Ag2KPS4 (I-42m), pressurized to 4 GPa; PBEsol; V/N 20.1 Å3/atom; vs measured: Ag2KPS4 (I-42m) at ambient pressure: volume = 22.56 Å³/atom (diffraction)
As3RbZn4 (P4/mmm); PBEsol+D3(BJ); V/N 20.5 Å3/atom; vs measured: volume = 22.52 Å³/atom (200 K, diffraction)
Cd2S3Zn (I-4m2); PBE; V/N 24.0 Å3/atom
ordered AgPS1.5Te1.5 (Cm); PBEsol; V/N 23.6 Å3/atom